Task: estimate the HSEsol result for B1 LaN.
Answer: calculated minimum direct energy gap 0.733 eV

Task: estimate the r2SCAN result for orthorhombic FeAsI in Pmn2₁.
Answer: transverse wave speed cT in a polycrystalline solid 2.947 km/s and Debye temperature ΘD from the average sound velocity 358.8 K

Task: estimate the HSEsol result for tetragonal In₄Cl₃Br in P4/mmm (at 4.5 GPa).
Answer: calculated electronic band gap 0.82 eV

Task: estimate the PBEsol result for K2NaGaAs2 in Ibam (-3% biaxial strain in the (001) plane, other dimensions held).
Answer: lowest optical phonon frequency at Γ (imaginary shown as negative) 77.62 cm⁻¹

Q: What does revPBE give for cubic ZnSe in Fm-3m?
A: The V/N is 19.8 A^3/atom.
In the lab, ZnSe (F-43m) shows a volume of 22.76 Å³/atom (diffraction).

Q: What does PBE give for tetragonal Ba₃Hf₃Al₂O₂ in P-4m2?
A: The V/N is 23.9 A^3/atom.

Task: estimate the GLLB-SC result for trigonal Mo₂SeTe₃ in P3m1.
Answer: calculated electronic band gap 0.76 eV

Task: estimate the LAK result for cubic CrTe₂ in Pa-3 (spins ferromagnetic) (remark: doubtful).
Answer: formation energy per atom -0.22 eV per atom

Task: estimate the LAK result for trigonal GaAl₃N₄ in P3m1 (-1.6% uniaxial strain along [0001]).
Answer: energy relative to the unstrained structure 3.576 meV per atom and tension-positive uniaxial stress -5.980 GPa

Q: What does rSCAN give for trigonal NaLiS₂ in P3m1?
A: The calculated electronic band gap is 1.47 eV.

Task: estimate the PET-MAD-S 1.6 (machine-learned potential) result for trigonal WMo₃N₄ in P-3m1.
Answer: formation energy per atom -0.46 eV per atom

Task: estimate the LDA result for hexagonal CsRbMg₂Br₆ in P-6m2.
Answer: formation energy per atom -1.94 eV per atom

Q: What does PBEsol give for orthorhombic HgMg₃S₂Se₂ in Cmm2 (remark: doubtful)?
A: The harmonic mean of the directional hole effective masses is 0.414 m_e.

Q: What does TPSS give for tetragonal Sc₃Y₂N₅ in I4/mmm (remark: doubtful: it includes the strain energy of another functional's geometry)?
A: The formation energy per atom is -1.87 eV per atom.

Task: estimate the PBE result for SnSi3C4 in Amm2.
Answer: calculated electronic band gap 0.88 eV

Q: What does B3LYP give for orthorhombic NaLiGa₂Se₄ in C222₁ (+1% uniaxial strain along [010])?
A: The calculated electronic band gap is 3.18 eV.

Q: What does PET-OMAD-S (machine-learned potential) give for rhombohedral AlIn in R-3m?
A: The energy difference ΔE with respect to the P4/mmm ordered configuration is 6.997 meV per atom.

Task: estimate the r2SCAN result for rhombohedral AgCoO₂ in R-3m (+1.5% uniaxial strain along [0001]).
Answer: energy relative to the unstrained structure 2.718 meV per atom and tension-positive uniaxial stress 5.291 GPa

Q: What does PBEsol give for orthorhombic TaNbB₂ in Amm2?
A: The density of states N(E) averaged over approximately EF ± 0.2 eV is 0.225 states/eV per atom.

Task: estimate the PBEsol+SOC result for tetragonal GaBSb₂ in P-4m2.
Answer: calculated electronic band gap 0.00 eV

Q: What does PBE+D3 give for tetragonal BaO2 in I4/mmm?
A: The harmonic mean of the directional hole effective masses is 3.067 m_e.

Task: estimate the PET-OMat-S+D3(BJ) (machine-learned potential) result for a 2D sheet of ScSbSe₂Te (+0.5% biaxial strain in its plane).
Answer: energy relative to the unstrained structure 0.339 meV per atom and avg. in-plane σ2D (tension > 0) 0.393 N/m

Q: What does vdW-DF-C09 give for MgCoO2 in P3m1 (remark: doubtful: it includes the strain energy of another functional's geometry)?
A: The formation energy per atom is -1.74 eV per atom.

Q: What does PBEsol give for trigonal AuInSe₂ in P3m1?
A: The mass density is 7.071 g/cm^3, the mean nearest-neighbour (NN) spacing is 2.579 Å, the unit-cell edge length a is 4.304 Å and the average In-site bond length (4 nearest neighbors) is 2.678 Å.